## hafnium indium carbide in P6_3/mmc, in the unit cell of Ti2InC
DFT (PBEsol) results
basal-plane ρ_e-ph at room temperature: 7.290 uOhm cm
phonon-induced electrical resistivity in the c direction at room temperature: 31.13 uOhm cm
electron-phonon coupling constant λ: 0.149
electron MFP at room temperature: 17.82 nm
measured: unstrained Hf2InC (211 MAX phase, P63/mmc): resistivity = 55 μΩ cm (300 K)

## NaCl-type scandium arsenide, biaxially strained by +2% in the (001) plane, cell otherwise fixed
DFT (r2SCAN) results
electronic DOS in a window of about ±0.2 eV centered on the Fermi energy: 0.106 states/eV per atom
direction-averaged ω_p: 2.357 eV
ab-plane unscreened plasma frequency: 2.317 eV
intraband plasma energy for polarisation parallel to the c axis: 2.433 eV
ρ_0λ averaged over transport directions: 60.04 10⁻¹⁶ Ω m²
ρλ figure of merit for basal-plane transport: 61.72 10⁻¹⁶ Ω m²

## C2TaZr in P-4m2
DFT (r2SCAN) results
electronic DOS in a window of about ±0.2 eV centered on the Fermi energy: 0.328 states/eV per atom
mean carrier speed at the Fermi energy: 5.971 10⁵ m/s

## magnesite (magnesium carbonate), ε_biax = +0.5% in the (0001) plane
DFT (PBEsol) results
remark: without LO-TO splitting
maximum zone-center phonon frequency (no LO-TO splitting): 1443 cm⁻¹
measured: unstrained MgCO3 (R-3c): highest zone-centre phonon = 1446 cm⁻¹ (single crystal, Raman)

## Ba2InO6V in Fm-3m
DFT (r2SCAN) results
volume: 13.4 Å³ per atom

## lanthanum monotelluride in P6_3/mmc
PBEsol+D3(BJ) results
mean carrier speed at the Fermi energy: 3.668 10⁵ m/s

## Al2NiRh in P4/mmm
DFT (PBEsol) results
volume: 12.5 Å³ per atom

## GeSi7 in R3m
DFT (PBEsol) results
unit-cell parameter a: 3.862 Å
c: 37.83 Å
ρ: 2.745 g/cm³
average distance from each atom to its closest neighbor: 2.357 Å

## Ge2Na in P-3m1
DFT (LDA) results
bulk elastic modulus: 37 GPa

## MoRu2Al in Fm-3m
DFT (LDA) results
electronic DOS in a window of about ±0.2 eV centered on the Fermi energy: 1.067 states/eV per atom
mean carrier speed at the Fermi energy: 2.420 10⁵ m/s
G_H: 100.6 GPa
polycrystalline Young's modulus (Hill): 269.4 GPa
C11: 380.1 GPa
C12: 228.9 GPa

## Zn2SSe in P3m1, +0.8% biaxial strain in the (0001) plane
PBEsol on HSE06 bands + spin-orbit coupling results
isotropic average of the electron mobility at room temperature: 473.9 cm²/Vs
electron mobility at room temperature averaged over directions in the strained plane: 471.6 cm²/Vs
mobility of electrons along the normal to the strained plane at room temperature: 478.6 cm²/Vs
p-type carrier mobility at room temperature (orientational average): 70.02 cm²/Vs
in-plane averaged hole mobility μ_h (strained plane, T = 300 K): 91.80 cm²/Vs
mobility of holes along the normal to the strained plane at room temperature: 26.45 cm²/Vs

## B2PdW2 in Immm
DFT (PBEsol) results
electronic DOS in a window of about ±0.2 eV centered on the Fermi energy: 0.313 states/eV per atom
G_H: 141.8 GPa
polycrystalline Young's modulus (Hill): 370.2 GPa
direction-averaged ω_p: 3.646 eV
ρ_0λ averaged over transport directions: 16.71 10⁻¹⁶ Ω m²
Poisson's ratio (Voigt–Reuss–Hill average): 0.305

## ClHPb in P4/nmm
DFT (PBEsol) results
remark: without LO-TO splitting
maximum zone-center phonon frequency (no LO-TO splitting): 822 cm⁻¹

## AgLa in Pm-3m
DFT (PBEsol) results
remark: without LO-TO splitting
maximum zone-center phonon frequency (no LO-TO splitting): 104 cm⁻¹

## AlN2Sc in R-3m, ε_biax = +1.6% in the (0001) plane
hybrid DFT (HSE06) results
calculated band gap: 1.91 eV

## zinc-blende ZnSe in F-43m
GLLB-SC results
directional harmonic mean hole mass ⟨1/m_h*⟩⁻¹: 0.272 m_e
measured: hole mass = 0.6 m_e (density-of-states)